[HSE] tetragonal thallium technetium oxide (TlTcO4) [I41/a]: calculated Eg (direct) = 3.24 eV
[r2SCAN+U] CuCrO2 [P63/mmc]: calculated Eg (direct) = 2.26 eV [observed: CuCrO2 (R-3m): smallest direct gap = 3.24 eV (powder, 295 K, diffuse reflectance)]
[r2SCAN+rVV10] orthorhombic InCuLa2Se3S2 [Cmc21]: calculated Eg (direct) = 0.51 eV
[r²SCAN] monoclinic GaLiGe2N4 [P21]: calculated Eg (direct) = 2.95 eV
[HSE] monoclinic BeSiTe3 [C2/m]: calculated Eg (direct) = 1.54 eV
[r2SCAN+D4] orthorhombic PCl3 [Pnma]: calculated Eg (direct) = 4.15 eV
[HSE] Tl4Ba3O5 [P-3m1]: calculated Eg (direct) = 1.95 eV
[HSE] monoclinic CoFeP3S [P21]: calculated Eg (direct) = 1.72 eV